| Crystal | Symmetry | Case | Theory | Remark | Result | observed |
|---|---|---|---|---|---|---|
| ordered Hf0.5Ti0.5O2 | No. 26 | neutral Hf_{i}, periodic cell with 24 atoms | r2SCAN | - | calculated widest band gap in the vicinity of the Fermi level 2.959 eV; calculated HOMO-LUMO gap 0.336 eV | Hf0.5Ti0.5O2 (orthorhombic, Pbcn): optical gap 3.42 eV (film, annealed, indirect allowed transition, XPS Hf:Ti 0.38:0.62, optical absorption) |
| ordered Sb2Se1.5Te1.5 | No. 10 | 2D sheet, 2-layer slab | LDA | doubtful: the gap is so narrow that the bands may be inverted | directionally averaged hole effective mass (harmonic mean) 0.190 mₑ | - |
| BiSbSeTe2 | No. 160 | 2D sheet, 2-layer slab | PBE+D3 | doubtful | electron affinity 4.20 eV | - |
| barium titanium oxide | No. 221 | vanadium on the titanium site, with 25% vanadium | PBE0 | doubtful | net magnetic moment of the simulation cell (spin only) 0.500 μB; largest local spin magnetic moment μ_spin 0.461 μB | - |
| Mo2Nb2SSe5 | No. 6 | - | PBE | - | cell volume per atom 19.5 Å³/atom | - |
| Al2LaO6Y | No. 155 | - | PBE | doubtful | electron effective mass 1.31 mₑ | - |
| ordered In0.5Ga0.5N(010) slab | No. 26 | 17.5-Å-thick slab | PBE | doubtful: it includes the strain energy of another functional's geometry | surface energy γ 1.47 J m⁻² | - |
| B1 magnesium selenide | - | - | PBE | - | cell volume per atom 20.8 Å³/atom | - |
| zirconium mononitride | - | (10-10)-oriented slab, with a thickness of about 8 Å | PBE | - | lattice parameter a 3.191 Å; b 5.496 Å; average nearest-neighbor distance 2.242 Å; thickness d from the bottommost to the topmost atom 6.913 Å | - |
| ordered Sn0.25Ge0.75Sb | No. 164 | - | PBE | doubtful: the cell and its end members may not have kept one structure | ΔE_mix vs. P63/mmc GeSb and P63/mmc SnSb 4.880 meV/atom | - |
| NbO8V3 | No. 21 | - | MACE-MPA-0 (machine-learned potential) | - | cell volume per atom 12.3 Å³/atom | - |
| antimony(III) selenide | - | 2D sheet | HSE06@PBE | - | VBM depth below vacuum 5.50 eV | - |
| AlCu(11-20) slab | No. 166 | 9.6-Å-thick slab | PBEsol | - | calculated energy band gap 0.00 eV | bulk AlCu (body-centered orthorhombic): band gap 0 eV (metallic, no gap) |
| ordered In0.6Al0.4N | No. 8 | - | LDA | - | calculated energy band gap 0.74 eV | In0.6Al0.4N (alloy, P63mc): optical gap 2.3 eV (film, 298 K, apparent gap, high residual carrier concentration, optical transmittance) |
| HfMgO6PbTi | No. 160 | - | PBE | doubtful: the cell and its end members may not have kept one structure | ΔE_mix vs. R3m Pb2HfTiO6 and R3m Mg2HfTiO6 14.37 meV/atom | - |
| orthorhombic Ag3Sn | - | - | PBEsol | - | cell volume per atom 18.2 Å³/atom | volume 18.49 Å³/atom (diffraction) |